First-principles data

Calculations on a (101)-oriented surface of Al4GePt (space group P4/mmm) (13.8 Å thin film) with DFT (PBEsol) yield a work function φ of 4.03 eV. Calculations on chalcopyrite BeGeN2 with r2SCAN+SOC yield an average electron effective mass of 0.37 m_0. Calculations on a neutral cobalt vacancy defect in CoPdSi4 (space group R-3m) (24 atoms per supercell, pure elements as reference) with rSCAN (remark: doubtful: it includes the strain energy of another functional's geometry) yield an energy of formation of 2.86 eV. Calculations on a substitutional indium impurity at the molybdenum site in MoS3TaTe (space group P2/m) (1 of 4 replaced) with rMS-RPBEl yield an electronic density of states near the Fermi level (within about 0.4 eV) of 0.446 states/eV per atom. With DFT (PBEsol), we obtain for a substitutional nickel impurity at the platinum site in PtSi3Y2 (space group P6/mmm) (1 of 4 replaced) an electronic density of states near the Fermi level (within about 0.4 eV) of 0.355 states/eV per atom. Calculations on a neutral selenium vacancy defect (3-fold site) in a sheet of HSe2Y (cell size N_atoms = 32) with HSE06 hybrid DFT (remark: doubtful) yield an electron affinity (EA) of 3.93 eV. Calculations on a (010) surface slab of Ag2Cl3Rb (ca. 8 Å thick, in the ordered crystal's own setting, outermost Ag sites occupied by Na) with r2SCAN meta-GGA yield a valence band maximum below the vacuum level of 5.65 eV. Calculations on a substitutional tungsten impurity at the tin site in cubic barium tin oxide (1 of 8 replaced) with r2SCAN meta-GGA (remark: doubtful) yield a ΔE_sub of -0.01 eV. With r2SCAN+rVV10, we obtain for a (010)-oriented surface of HfMn2O8W (space group Cmmm) (3.5 Å thin film) (remark: not the ground state) an E_surf of 0.71 J/m². Calculations on Rb2NiSb2 (space group Cmcm) with r2SCAN+rVV10 yield an average electron effective mass of 0.25 m_0. With r2SCAN+D3(BJ), we obtain for Mo3S3Se2Te (space group P3m1) a calculated energy gap between occupied and unoccupied states of 0.000 eV. Calculations on β-B2CaH8 (space group P4_2/m) with HSE06 hybrid DFT yield an a-axis length of 6.868 Å and a lattice parameter c of 4.359 Å. In experiments on it, a = 6.88, c = 4.32 Å (powder, synchrotron X-ray diffraction). Calculations on P substituting for N in Ti4SnSiN2 (space group P-6m2) (1 in 8) with HSE06 hybrid DFT yield an electronic density of states near the Fermi level (within about 0.4 eV) of 0.463 states/eV per atom. With r2SCAN meta-GGA, we obtain for Ni substituting for Rh in C15 LuRh2 (space group Fd-3m) (1 in 16) an electronic density of states near the Fermi level (within about 0.4 eV) of 0.693 states/eV per atom. Calculations on a neutral At vacancy in Tl3OAt (space group P63/mmc) (30-atom cell) with HSE06 hybrid DFT (remark: doubtful) yield a total spin magnetic moment of the cell of 1 μB. With HSE06 hybrid DFT, we obtain for a substitutional fluorine impurity at the oxygen site in CuO (copper(II) oxide) (space group P4_2/mmc) (x_F = 25%) an electronic density of states near the Fermi level (within about 0.4 eV) of 0.456 states/eV per atom.